{"formula": "InI", "sg": "Cmcm", "case": "start: r²SCAN", "xc": "GW (G0W0@r²SCAN)", "computed bandgap [eV]": 1.88}
{"formula": "tetragonal Ag2MgSe2", "sg": "P-42m", "xc": "HSE06", "computed bandgap [eV]": 1.23}
{"formula": "monoclinic NaPdZr2F11", "sg": "C2/m", "xc": "r²SCAN", "computed bandgap [eV]": 2.63}
{"formula": "rhombohedral LiAlB2", "sg": "R3m", "xc": "r²SCAN", "computed bandgap [eV]": 0.00}
{"formula": "tetragonal BaCuTeF", "sg": "P4/nmm", "xc": "HSE06", "computed bandgap [eV]": 1.94, "expt.": "band gap 2.3 eV"}
{"formula": "trigonal Li5(CN2)N", "sg": "P3m1", "xc": "HSE06", "computed bandgap [eV]": 2.99}
{"formula": "monoclinic NaSbSe2", "sg": "Pc", "xc": "r²SCANh", "computed bandgap [eV]": 1.27, "expt.": "NaSbSe2 (Fm-3m): band gap 1.3 eV (298 K, approximate)"}
{"formula": "rhombohedral Ba2SeI2", "sg": "R-3m", "xc": "HSE06", "computed bandgap [eV]": 3.67}
{"formula": "rhombohedral GaAlO3", "sg": "R32", "xc": "r²SCAN", "computed bandgap [eV]": 4.96, "expt.": "GaAlO3 (alloy, R-3c): band gap 6.45 eV (film, XPS energy-loss onset)"}
{"formula": "trigonal Mg2NCl", "sg": "P3m1", "xc": "HSE06", "computed bandgap [eV]": 3.01}
{"formula": "hexagonal BaAgSb", "sg": "P-6m2", "xc": "r²SCAN", "computed bandgap [eV]": 0.14}
{"formula": "tetragonal Rb2BeHfO4", "sg": "I-4", "xc": "G0W0 with spin-orbit coupling", "computed bandgap [eV]": 6.18}